Calculated properties

Formula & Symmetry & experiment & Functional & Volume [Å³ per atom] \\
\hline
Co₂MoSi & P4/mmm & - & DFT (r2SCAN) & 12 \\
VPt₃ & Pmmn & VPt3 (Pm-3m): volume 14.49 Å³/atom (diffraction) & DFT (r2SCAN) & 15 \\
cobalt sulphate & F4̄3m & CoSO4 (Pnma): volume 11.45 Å³/atom (diffraction) & r2SCAN+U & 20 \\
ScTiB4 & P6/mmm & - & DFT (r2SCAN) & 9 \\